Simulation summary

1. MoS₅SeSn₂ (P3m1): DFT (LDA) calculated electronic band gap 0.00 eV
2. Ga2ScB3N6 (P-62m): optB88-vdW calculated electronic band gap 0.95 eV
3. CuNiS2 (P63/mmc): DFT-PBEsol calculated electronic band gap 0.00 eV
4. Ga₂Os (Fddd): DFT-r2SCAN calculated electronic band gap 0.90 eV
5. NpP (Pm3̄m): DFT-HSE06 calculated electronic band gap 0.00 eV
6. AsO₆PtTl (P312): vdW-DF2 (remark: doubtful: the gap is so narrow that the bands may be crossed or inverted) calculated electronic band gap 0.06 eV
7. CrF₆Pt (P1̄), opposite spins on successive (100) layers: HISS calculated electronic band gap 3.90 eV
8. CrSn (P212121): PBEsol+DMFT calculated electronic band gap 0.00 eV
9. MoAg (Pm-3m): DFT-HSE06 calculated electronic band gap 0.00 eV
10. ordered PbSe₀.₅Te₀.₅ (Fd3̄m): DFT-PBEsol calculated electronic band gap 0.43 eV [experiment: PbSe0.5Te0.5 (alloy, Fm-3m): band gap 0.3 eV (300 K, optical gap)]
11. Al₅C₃N (P6₃mc): DFT (LDA) calculated electronic band gap 0.78 eV [experiment: Al5C3N (alloy, P63/mmc): band gap 2.2 eV]
12. CrMnIrNi (Pmmm): DFT-r2SCAN (remark: not the ground state; doubtful) calculated electronic band gap 0.00 eV